DFT results

Crystal  Space group  measured  Theory  Cell volume per atom [Å3/atom]
IrPtTe6  R-3, rhombohedral  -  DFT (PBEsol)  25
InGa4N4Sb  Cm, monoclinic  -  DFT (PBEsol)  15
Pb3Sn2Se4Te  R3m, rhombohedral  -  PET-MAD-S 1.6 (machine-learned potential)  30
KRb3Cd2Cl4Br4  Amm2, orthorhombic  -  DFT (PBEsol)  32
Sr4Cu3AgZn2  Cm, monoclinic  -  DFT-LDA  23
SrTa2O6  P-31m, trigonal  SrTa2O6 (Pnma): volume = 13.12 Å³/atom (diffraction)  DFT (PBEsol)  14
Al6N2P3As  Cm  -  r2SCAN meta-GGA  17
BaCuAs  P-6m2, hexagonal  -  r2SCAN meta-GGA  25
Fe13In3  Amm2, orthorhombic  -  PET-OMat-S (machine-learned potential)  13
BaSrV4Mo2O16  C2/m, monoclinic  -  SevenNet-0 (machine-learned potential)  17
Mg4ZrTi3O12  P-1, triclinic  -  HSE06 hybrid DFT  10
Cs2PbGeSb2  Cm, monoclinic  -  PET-MAD-S 1.6+D3(BJ) (machine-learned potential)  39